First-principles data

AlGaSnBi2 (space group P42/mmc) | PBEsol | atomic volume 25 A^3/atom
BaMg2AgSi (space group I4mm) | PBEsol | atomic volume 24 A^3/atom
Al3CuIrNiY3 (space group P-62m, no. 189) | r2SCAN | atomic volume 19 A^3/atom
γ-manganous sulfide | SevenNet-0 (machine-learned potential) (remark: not the ground state) | atomic volume 23 A^3/atom; vs lab value: MnS (F-43m): volume 21.95 Å³/atom (diffraction)
AlSr2NbO6 (space group P4/mmm), P4/mmm order with 67% unlike pairs | SevenNet-l3i5 (machine-learned potential) | atomic volume 12 A^3/atom
AlCu2Ti (space group P6_3/mmc, no. 194), under biaxial strain of -0.75% in the (0001) plane | PBEsol | atomic volume 14 A^3/atom; vs lab value: unstrained AlCu2Ti (Fm-3m): volume 13.66 Å³/atom (diffraction)
CaHPZn (space group R-3m, no. 166) | MACE-MPA-0+D3(BJ) (machine-learned potential) | atomic volume 16 A^3/atom
Br6NbV (space group Fm-3m, no. 225) | r2SCAN | atomic volume 35 A^3/atom
Sr3PbS4 (space group P4/mmm) | mBEEF | atomic volume 28 A^3/atom
ruthenium tetraoxide (RuO4) (space group C2/c, no. 15), under biaxial strain of -3% in the (100) plane | PET-OMAD-S+D3(BJ) (machine-learned potential) | atomic volume 14 A^3/atom
K4TlInCl6 (space group C2/m), +0.5% biaxial strain in the (010) plane | PET-OMAD-S (machine-learned potential) | atomic volume 31 A^3/atom
AlBe2CuTe4 (space group I-42m, no. 121) | r2SCAN | atomic volume 25 A^3/atom
KNb3O9Rb2 (space group P3m1, no. 156), at 12 GPa | OFR2 | atomic volume 12 A^3/atom
perovskite-type BRh3Y (space group Pm-3m, no. 221) | PBEsol | atomic volume 14 A^3/atom; vs lab value: volume 14.44 Å³/atom (diffraction)
C4H4N2O3 (space group P-1, no. 2), at 3 GPa | rVV10 | atomic volume 8 A^3/atom; vs lab value: C4H4N2O3 (P-1) at ambient pressure: volume 9.08 Å³/atom (150 K, diffraction)
Br4NbOTl (space group C2, no. 5), under biaxial strain of +1.6% in the (010) plane | rev-vdW-DF2 | atomic volume 28 A^3/atom
LiNaSSe3V2 (space group C2/m, no. 12), under biaxial strain of -1.5% in the (001) plane | PBEsol | atomic volume 16 A^3/atom
F6Na2Th (space group Immm, no. 71) | r²SCAN-L | atomic volume 14 A^3/atom
Cl3IIn2NaTl (space group Pm, no. 6) | PBEsol | atomic volume 30 A^3/atom
BaCa2FO4Sc (space group I4/mcm, no. 140) | r2SCAN | atomic volume 15 A^3/atom
Ba3ZrTi2O9 (space group Amm2), -1% biaxial strain in the (001) plane | rigid-ion Morse (force field) (remark: doubtful) | atomic volume 13 A^3/atom
CrFe4Pt18V (space group I4/mmm, no. 139), under biaxial strain of -1.6% in the (001) plane | r2SCAN (remark: not the ground state) | atomic volume 15 A^3/atom
Au9Fe7 (space group I4/mmm, no. 139) | EAM (force field) (remark: not the ground state; doubtful: it relaxed to a cell whose proportions differ from the given one's by over 8%) | atomic volume 14 A^3/atom
Cu9NiPt2 (space group Cmmm, no. 65), under biaxial strain of +4.5% in the (001) plane | PET-OMat-S (machine-learned potential) | atomic volume 13 A^3/atom